DFT results

Experiment gives MgO2 (Pa-3) an optical gap of 4.41 eV (nanostructure, UV-Vis absorption). According to DD-r²SCANH, Sc substituting for Mg in MgO2 [Pa-3] (1 in 16) has a theoretical largest energy gap near the Fermi level of 5.910 eV, a theoretical gap between the highest occupied and lowest unoccupied levels of 0.000 eV, a total spin moment ms of the cell of 1 Bohr magnetons and a largest atomic spin magnetic moment of 0.160 Bohr magnetons.
According to DFT-HSE06, the point defect Ru_Rh in cubic LiScRhSb [F-43m] (on 1 of 8 sublattice sites) has a theoretical largest energy gap near the Fermi level of 1.188 eV and a theoretical gap between the highest occupied and lowest unoccupied levels of 0.000 eV.
At the vdW-DF2 level, the point defect Vac_Sn× (site 1 of 3) in monoclinic ordered Sn0.5Ge0.5Te [C2] (supercell size: 36 atoms) shows a theoretical largest energy gap near the Fermi level of 0.484 eV and a theoretical gap between the highest occupied and lowest unoccupied levels of 0.000 eV.
At the DFT-HSE06 level, KScTl2I6 [R3] shows a theoretical largest energy gap near the Fermi level of 3.414 eV and a theoretical gap between the highest occupied and lowest unoccupied levels of 3.414 eV.
In experiments on Cu2CdSiS4 (Pmn21), the band gap is 2.45 eV (wurtz-stannite, 300 K, indirect). According to vdW-DF-cx+U, wurtzite-stannite Cu2CdSiS4 has a theoretical largest energy gap near the Fermi level of 1.543 eV and a theoretical gap between the highest occupied and lowest unoccupied levels of 1.543 eV.
According to DFT-PBEsol, the point defect Vac_Ga× in orthorhombic GaAl5N6 [Amm2] (supercell size: 48 atoms) has a theoretical largest energy gap near the Fermi level of 3.098 eV and a theoretical gap between the highest occupied and lowest unoccupied levels of 0.000 eV.
Measurements on BN (F-43m) find a band gap of 6.4 eV (cubic). At the DD-RSH-CAM level, BN [F-43m] shows a theoretical largest energy gap near the Fermi level of 6.778 eV and a theoretical gap between the highest occupied and lowest unoccupied levels of 6.778 eV.
According to DFT-PBEsol, the point defect Hg_Zn in monoclinic ordered Cd0.5Zn0.5Se0.5Te0.5 [Cc] (on 1 of 8 sublattice sites) has a theoretical largest energy gap near the Fermi level of 0.605 eV and a theoretical gap between the highest occupied and lowest unoccupied levels of 0.605 eV.
Experimentally, undoped BeS (F-43m) has a band gap of 5.5 eV. At the HISS level, Ir substituting for Be in zinc-blende BeS [F-43m] (1 in 27) shows a theoretical largest energy gap near the Fermi level of 2.074 eV, a theoretical gap between the highest occupied and lowest unoccupied levels of 2.074 eV, a total spin moment ms of the cell of 3 Bohr magnetons and a largest atomic spin magnetic moment of 1.584 Bohr magnetons.
At the DFT-r2SCAN level, the point defect Ga_i× in monoclinic ordered Ga0.375Al0.625P0.125As0.875 [Pm] (supercell size: 32 atoms) shows a theoretical largest energy gap near the Fermi level of 1.073 eV and a theoretical gap between the highest occupied and lowest unoccupied levels of 0.000 eV.
According to DFT-r2SCAN, the point defect Cu_i× in tetragonal BeHgZn2Te4 [I-4] (supercell size: 32 atoms) has a theoretical largest energy gap near the Fermi level of 1.052 eV and a theoretical gap between the highest occupied and lowest unoccupied levels of 0.000 eV.
According to HISS, Si substituting for P in KH2CoPO5 [Pmn21] (1 in 4) (remark: doubtful: the cell isn't fully relaxed) has a theoretical largest energy gap near the Fermi level of 2.976 eV, a theoretical gap between the highest occupied and lowest unoccupied levels of 2.976 eV, a total spin moment ms of the cell of 13 Bohr magnetons and a largest atomic spin magnetic moment of 3.222 Bohr magnetons.
According to DFT-HSE06, a neutral Hg vacancy in HgRhF6 [R-3] (32-atom cell) has a theoretical largest energy gap near the Fermi level of 1.128 eV, a theoretical gap between the highest occupied and lowest unoccupied levels of 0.045 eV, a total spin moment ms of the cell of 6 Bohr magnetons and a largest atomic spin magnetic moment of 0.968 Bohr magnetons.
Experimentally, KMnF3 (Pnma) has an ordered moment of 4.8 μB (for Mn, give or take 0.2, at 10 K, by neutron diffraction, on a powder). According to HISS, tetragonal KMnF3 [I4/mcm] has a theoretical largest energy gap near the Fermi level of 6.340 eV, a theoretical gap between the highest occupied and lowest unoccupied levels of 6.340 eV and a largest atomic spin magnetic moment of 4.460 Bohr magnetons.
At the DD-r²SCANH level, the point defect Hf_Zr in monoclinic ZrMo2O8 [C2/m] (on 1 of 4 sublattice sites) (remark: doubtful: the cells may differ in a second way, such as a distortion that only some of them made, so their differences needn't come from the stated change) shows a theoretical largest energy gap near the Fermi level of 5.618 eV and a theoretical gap between the highest occupied and lowest unoccupied levels of 5.618 eV.
According to SCAN+rVV10, tetragonal K2UO4 [I4/mmm] has a theoretical largest energy gap near the Fermi level of 2.317 eV and a theoretical gap between the highest occupied and lowest unoccupied levels of 2.317 eV.